Computed values

Task: estimate the r2SCAN result for allabogdanite (Fe$_2$P) (Pnma, No. 62).
Answer: average volume per atom 11.1 A^3/atom
Experiment gives Fe2P (P-62m) a volume of 11.46 Å³/atom (diffraction).

Task: estimate the r2SCAN result for magnesium hafnium nitride (MgHf$_3$N) (Pm$\bar{3}$m, No. 221).
Answer: average volume per atom 17.7 A^3/atom

Q: What does r2SCAN give for the Sr-Sn compound Sr$_2$Sn (Pnma, No. 62)?
A: The average volume per atom is 38.3 A^3/atom.
Experiment gives it a volume of 37.94 Å³/atom (diffraction).

Task: estimate the r2SCAN result for scandium tantalum nitride (Sc$_4$TaN$_5$) (P6$_3$/mmc, No. 194).
Answer: average volume per atom 11.1 A^3/atom

Q: What does r2SCAN give for the Cu-In compound Cu$_{11}$In$_9$ (P2/m, No. 10)?
A: The average volume per atom is 16.6 A^3/atom.

Q: What does r2SCAN give for the U-Pt-In compound U$_2$Pt$_2$In (P4$_2$/mnm, No. 136) (spin polarization neglected)?
A: The average volume per atom is 21.1 A^3/atom.

Task: estimate the r2SCAN result for lanthanum nickel silicide (La$_2$Ni$_2$Si) (Immm, No. 71).
Answer: average volume per atom 20.0 A^3/atom

Q: What does r2SCAN give for calcium iron silicide (CaFe$_2$Si$_2$) (I4/mmm, No. 139)?
A: The average volume per atom is 15.8 A^3/atom.

Task: estimate the r2SCANh result for Bi$_{16}$O$_{48}$SbSc$_{15}$ (R3, No. 146).
Answer: average volume per atom 13.8 A^3/atom

Task: estimate the r2SCAN result for calcium zirconium nitride (CaZrN$_2$) (I4$_1$/amd, No. 141).
Answer: average volume per atom 13.2 A^3/atom

Q: What does HSE06+D3 give for Al$_2$CaN$_6$Si$_2$Sr (P1, No. 1)?
A: The average volume per atom is 11.6 A^3/atom.

Q: What does r2SCAN+rVV10 give for gallium hafnium nitride (GaHf$_3$N$_4$) (Pm$\bar{3}$m, No. 221)?
A: The average volume per atom is 11.4 A^3/atom.

Q: What does r2SCAN+rVV10 give for K5AuCl4 (C2/m)?
A: The average volume per atom is 31.3 A^3/atom.

Q: What does r2SCAN+rVV10 give for scandium tin oxide (ScSnO$_2$) (R$\bar{3}$m, No. 166)?
A: The average volume per atom is 14.7 A^3/atom.

Task: estimate the r2SCAN result for the Ta-Co compound Ta$_5$Co (C2/m, No. 12) (spin polarization neglected).
Answer: average volume per atom 16.7 A^3/atom

Task: estimate the r2SCAN result for C$_3$Ge$_2$Zr$_5$ (R$\bar{3}$m, No. 166).
Answer: average volume per atom 15.9 A^3/atom

Task: estimate the r2SCAN result for Hf4SiN3 (P63/mmc).
Answer: average volume per atom 13.2 A^3/atom

Q: What does r2SCAN+rVV10 give for the Sr-Cu compound Sr$_3$Cu$_{11}$ (Immm, No. 71)?
A: The average volume per atom is 17.7 A^3/atom.

Task: estimate the r2SCAN result for lithium copper phosphide (LiCu$_2$P$_2$) (I4/mmm, No. 139).
Answer: average volume per atom 14.1 A^3/atom
In experiments on it, the volume is 14.43 Å³/atom (diffraction).

Task: estimate the r2SCAN+rVV10 result for Cl$_2$I$_2$Ta (Immm, No. 71).
Answer: average volume per atom 30.2 A^3/atom

Q: What does HSEsol give for Cd3ZnO4 (Pmn21)?
A: The average volume per atom is 14.6 A^3/atom.

Q: What does r2SCAN+D4 give for Ho$_2$I$_2$Si (R$\bar{3}$m, No. 166)?
A: The average volume per atom is 32.1 A^3/atom.

Q: What does r2SCAN give for GeP$_{64}$V$_{15}$ (C2, No. 5)?
A: The average volume per atom is 16.7 A^3/atom.

Q: What does HSEsol give for cesium strontium palladium iodide (Cs$_7$SrPd$_4$I$_{24}$) (Fmm2, No. 42)?
A: The average volume per atom is 39.6 A^3/atom.